crystal  symmetry  system  experimental value  functional  calculated band gap [eV]
wurtzite GaP  P63mc  -  GaP (P63mc): band gap = 2.19 eV (nanostructure, film, 10 K, photoluminescence excitation)  HSE06@PBE  2.16
rhombohedral Zn2HfSnO6  R3  at 16 gigapascals  -  LDA  3.10
orthorhombic PbSnO3 (lead metastannate)  Amm2  -  PbSnO3 (Fd-3m): band gap = 2.8 eV (powder, UV-vis diffuse reflectance)  LDA  1.45
orthorhombic GaAlO3  Imma  at 9 gigapascals  GaAlO3 (alloy, R-3c): band gap = 6.45 eV (film, XPS energy-loss onset)  PBE0@PBE  5.11
tetragonal Sc2ZnSi  P4/mmm  at 6 gigapascals  -  PBEsol  0.00
monoclinic ordered Sc0.25Al0.25Ga0.5N  Pm  +3.6% [001]/[100] shear strain  -  GW (G₀W₀@PBE)  3.82
tetragonal HfSc2Fe  P4/mmm  -  -  WC  0.00
monoclinic W3Hf2Si10  C2/m  lattice parameters set to W3Mo2Si10 values  -  r2SCAN  0.00
Rb2CuSbCl6  P-3m1  -  -  PBEsol  1.81
monoclinic TiTaAl2  P2/m  -  -  PBEsol  0.00
tetragonal YRu4Al8  I4/mmm  -  -  LDA  0.00
orthorhombic Ca2SnO4 (dicalcium stannate)  Pbam  -1.5% uniaxial deformation along [001], cell otherwise fixed  unstrained Ca2SnO4 (Pbam): band gap = 5.05 eV  r2SCAN  3.65
cubic Cs2CdPbBr6  Fm-3m  (001) in-plane biaxial strain of +2%, no out-of-plane cell relaxation  -  HSE06  2.62
tetragonal ordered Ga0.75Al0.25As  I-42m  +1% uniaxial strain parallel to [100]  Ga0.75Al0.25As (alloy, F-43m): band gap = 1.81 eV (film, 300 K, direct, reflectivity)  HSE06@PBE  1.43
B2 MgTl  -  biaxially strained by +1.5% in the (001) plane  unstrained MgTl (Pm-3m): band gap = 0 eV (a metal, no gap)  AM05  0.00
Si3C  P-3m1  on the lattice of Ge3C  -  PBEsol  0.00
cubic Rb2TlScCl6  Fm-3m  -  -  HSE06  4.40
orthorhombic CsCNS  Pnma  biaxially strained by -0.5% in the (001) plane  -  HSE06@PBE  5.39
rhombohedral Tl3AsSe3 (thallium arsenic selenide)  R3m  +1.5% [1-100]/[11-20] shear strain  unstrained Tl3AsSe3 (R3m): band gap = 1.3 eV  PBE0@PBE  1.59
trigonal ordered W0.75Mo0.25S0.25Se1.75  P3m1  (0001) in-plane biaxial strain of +2%, no out-of-plane cell relaxation  -  PBE0@PBE  1.75
M'-YTaO4  P2/c  -  band gap = 5.1 eV (powder, absorption edge and luminescence excitation)  RPBE  4.08
stannite copper cadmium tin selenide  I-42m  at 2 gigapascals  Cu2CdSnSe4 (I-42m) at ambient pressure: band gap = 0.98 eV  HSE06  0.37
tetragonal NbNO  I41md  biaxially strained by +3% in the (001) plane  NbNO (P21/c): band gap = 2.1 eV (film)  HSE06@PBE  2.29
scheelite hafnium germanate  -  +2.25% [100]/[001] shear strain  -  r2SCAN  4.94
Hf5CN4  R-3m  -0.8% biaxial strain in the (0001) plane  -  PBE  0.00
monoclinic Ta2Nb2V2C5N  Pm  (001) in-plane biaxial strain of +2%, no out-of-plane cell relaxation  -  PBEsol  0.00
BC2N  P2221  -  BC2N (phase not stated): band gap = 2.1 eV (indirect, high-resolution EELS)  vdW-DF2  2.62
hexagonal Zr3O  P6322  -1.5% uniaxial deformation along [11-20], cell otherwise fixed  -  PBE  0.00
zinc blende aluminum monophosphide  F-43m  -  band gap = 2.45 eV (zincblende, 298 K, indirect)  HSEsol  2.20
beta-sodium tetrathioantimonate  -  +6.75% [001]/[110] shear strain  -  HSE06@PBE  2.93
tetragonal Ti2BiAlO6  P4/mmm  at 5 gigapascals  -  PBEsol  0.00
Bi2S3 (bismuth sulphide)  -  2D sheet  -  HSEsol  2.11